DFT results

[PBEsol] WC-type NbN, P = 4 GPa: lattice parameter a = 2.922 Å, unit-cell parameter c = 2.846 Å, mass per unit volume = 8.439 g cm⁻³, mean distance to the closest neighbouring atom = 2.207 Å, smallest first-neighbour distance of nitrogen = 2.207 Å, d_max from N to its first coordination shell = 2.207 Å [measured: NbN (WC type, P-6m2) at ambient pressure: a = 2.95, c = 2.772 Å (N-deficient, NbN0.80-NbN0.90); NbN (δ, cubic, B1 (rock-salt), Fm-3m) at ambient pressure: density = 8.47 g/cm³ (calculated from X-ray lattice constants)]
[PBE+D3(BJ)] Bi2Sb4Se6Te3, sheet, -2.4% biaxial strain in its plane: conduction-band effective mass = 0.10 m_e
[HSE06] AlPS₂Te₂ (C2), (001) biaxial strain, ε = -1.5%: calculated lowest direct band-gap energy E_dir = 1.034 eV
[PBEsol+D4] cubic LaAlO₃: mean atomic volume = 10.6 Å^3/atom [measured: volume = 11.08 Å³/atom (diffraction)]
[BLYP] AuCu3-type LuGa₃, uniaxially strained by +3% along [111]: mean atomic volume = 20.4 Å^3/atom [measured: unstrained LuGa3 (Pm-3m): volume = 18.11 Å³/atom (diffraction)]
[PBE] Al4P3As (Amm2): longitudinal wave speed cL in a polycrystal = 7.226 km/s, speed of sound (shear waves, polycrystal) = 4.123 km/s, Debye temperature from elastic constants = 490.7 K
[GW (G0W0 from PBE)] arsenopyrite (FeAsS): calculated lowest direct band-gap energy E_dir = 0.942 eV [measured: band gap = 0.78 eV]
[PBEsol] La₂ScAlO₆ (I4/m), (001) biaxial strain, ε = +0.8%: mean atomic volume = 12.0 Å^3/atom
[revTPSS] CaAl₂HfO₆ (Pmma), ordered, space group Pmma, 67% unlike pairs (remark: doubtful: it includes the strain energy of another functional's geometry): configurational energy (Imm2 ordering taken as zero) = 10.98 meV/atom
[PET-MAD-S 1.6 (machine-learned potential)] CdZnSeTe (R3m), +0.8% biaxial strain in the (0001) plane: wavenumber of the lowest-lying optical phonon at the Brillouin zone centre (negative if imaginary) = 37.99 cm^-1
[SevenNet-l3i5 (machine-learned potential)] Fe7Ru (Im-3m): wavenumber of the lowest-lying optical phonon at the Brillouin zone centre (negative if imaginary) = 19.84 cm^-1
[PET-OMat-S (machine-learned potential)] Pb₃Be₃S₂Se₄ (P4mm): ΔHf = -0.27 eV atom⁻¹